First-principles data

When buetschliite (K2Ca(CO3)2) is calculated with DFT-HSE06 (remark: without LO-TO splitting), the highest optical phonon frequency at Γ is 1471 cm⁻¹. Measurements on it find a highest zone-centre phonon of 1401 cm⁻¹ (Raman spectroscopy).